crystal & space group & system & method & remark & result & experimental value \\
\hline
tetragonal TiN & I4/mmm, #139 & - & PET-MAD-S 1.6 (machine-learned potential) & - & volume 10 Å³/atom & TiN (Fm-3m): volume 9.51 Å³/atom (diffraction) \\
hexagonal WS2 & P63/mmc, #194 & - & LDA & - & calculated widest gap near the Fermi level 0.802 eV; calculated gap between filled and empty levels 0.802 eV & band gap 1.3 eV (approximate) \\
monoclinic La3Sn4 & P21/m, #11 & Ge substituting for Sn (next to 7 La and 2 Sn), 1-in-16 replacement & r2SCAN+rVV10 & - & density of states within about 0.4 eV of the Fermi level 0.438 states/eV per atom & - \\
tetragonal HfWTe8 & P422, #89 & (110) surface, 9.3 Å thick & PBE & - & work function 4.0 eV & - \\
Ni2PAs & P-6m2 & (11-20) surface, 3.5 Å film & PBE & - & density of states within about 0.2 eV of the Fermi level 0.529 states/eV per atom & - \\
trigonal ZrTe2 & P-3m1, #164 & nanosheet, 5-layer & PBE+D3(BJ) & - & cleavage energy 0.6 J/m2 & - \\
Mn3Ir & - & (0001) film, about 8 Å thick & PBEsol & - & work function 5.1 eV & - \\
rhombohedral Ga4AlAs5 & R3m, #160 & Sn substituting for Ga (site 4 of 4), 1-in-16 replacement & LDA & - & calculated gap between filled and empty levels 0.000 eV & - \\
trigonal AgGaSeTe & P3m1, #156 & (11-20) surface, 5.8 Å thick & PET-OMat-S (machine-learned potential) & - & surface energy -0.2 J/m2 & - \\
rock-salt ZrN & - & (110) surface, 6.4 Å thick & PBEsol & - & density of states within about 0.2 eV of the Fermi level 0.427 states/eV per atom & - \\
orthorhombic Ta2O5 & Pmmn, #59 & (010) surface, 6.5 Å thick & HSE06@PBE & - & calculated smallest direct gap 4.829 eV & bulk Ta2O5 (Amm2): band gap 4.0 eV (powder, diffuse reflectance) \\
LaYO3 & P3m1 & neutral Y-on-La antisite, under +2% of biaxial strain in the (0001) plane, 30-atom cell, from the pure elements & vdW-DF-cx & doubtful: it includes the strain energy of another functional's geometry & formation energy -0.4 eV & - \\